First-principles data

CuCo(001) slab [P2/m, no. 10], film thickness 6.1 Å by DFT (PBEsol) => work function φ 5.01 eV
AlAs (aluminium arsenide), thin film exposing the (110) face, around 8 angstroms thick, outermost arsenic swapped out for nitrogen by DFT (PBEsol) => work function φ 4.87 eV
IrGe [Pnma], (010) surface, 7.1 Å film by r2SCAN+SOC => work function φ 4.74 eV
CGeSi4 [Imm2], (100) surface, 7.2 Å film by DFT-LDA => work function φ 4.99 eV
α-Mg3Bi2 [P-3m1], (11-20) surface, 7.1 Å film by revPBE+D3(BJ) (remark: doubtful) => work function φ 3.86 eV
NbV [Cmmm], (010) surface, 4.6 Å film by DFT (PBE) => work function φ 4.42 eV
graphite (carbon) [P6₃/mmc, no. 194], atomically thin sheet, 1-layer-thick film by DFT-LDA => work function φ 4.71 eV [observed: C (P63/mmc): work function 4.8 eV (film, 7 layers, Kelvin probe force microscopy in ultra-high vacuum)]
MnP-type WP [Pnma], (100) surface, 11.5 Å film by PBE+rVV10L => work function φ 5.00 eV
MnBi (manganese bismuthide) [P6₃/mmc, no. 194], (101̄0) face, film thickness 7.5 Å by DFT (PBE) => work function φ 4.33 eV
NiFeB(010) slab [Ima2, no. 46], film thickness 7.5 Å by DFT (PBEsol) => work function φ 4.04 eV
NiMo(101) slab [P4/mmm, no. 123], film thickness 12.8 Å by DFT (PBEsol) => work function φ 4.93 eV
Al₂Ni(100) slab [C2/m, no. 12], film thickness 18.9 Å by DFT-LDA => work function φ 4.46 eV
NiSb₂ (nickel diantimonide) [Pnnm, no. 58], (001) face, film thickness 5.8 Å by DFT-LDA => work function φ 4.63 eV
NbTiGe₂(010) slab [Cmmm, no. 65], film thickness 4.7 Å by DFT (r2SCAN) => work function φ 3.76 eV
ordered Hf₀.₅Zr₀.₅N(112̄0) slab [P6̄m2, no. 187], film thickness 6.3 Å by vdW-DF-cx => work function φ 3.26 eV
LaIrGe3 [I4mm], (100) surface, 11.2 Å film by rev-vdW-DF2 => work function φ 4.05 eV
TiN (titanium(III) nitride), (110) face, film thickness 8.9 Å by DFT-LDA => work function φ 3.40 eV [observed: TiN (Fm-3m): work function 3.74 eV (approximate value)]
Mn₂Sb (dimanganese antimonide) [P4/nmm, no. 129], (100) face, film thickness 9.7 Å by DFT (PBEsol) (remark: not the ground state; doubtful: the cells may differ in a second way, such as a distortion that only some of them made, so their differences needn't come from the stated change) => work function φ 4.26 eV
CuMgS2 [C2/m], (100) surface, 13.3 Å film by RPBE => work function φ 5.08 eV
ZrC, (001) film, about 12 Å thick, with Nb for the outermost Zr by DFT (PBEsol) => work function φ 3.91 eV
ZrN [P63/mmc], (10-10) surface, 5.5 Å film by DFT (r2SCAN) => work function φ 3.65 eV [observed: ZrN (Fm-3m): work function 3.9 eV]
Al₅Ag(100) slab [C2/m, no. 12], film thickness 14.0 Å by DFT (PBEsol) => work function φ 4.10 eV
ordered Hf₀.₅Ti₀.₅SSe [P2/m, no. 10], atomically thin sheet, 2L by DFT-LDA => work function φ 5.75 eV
HfTiCN(110) slab [P4/mmm, no. 123], film thickness 8.9 Å by WC => work function φ 3.20 eV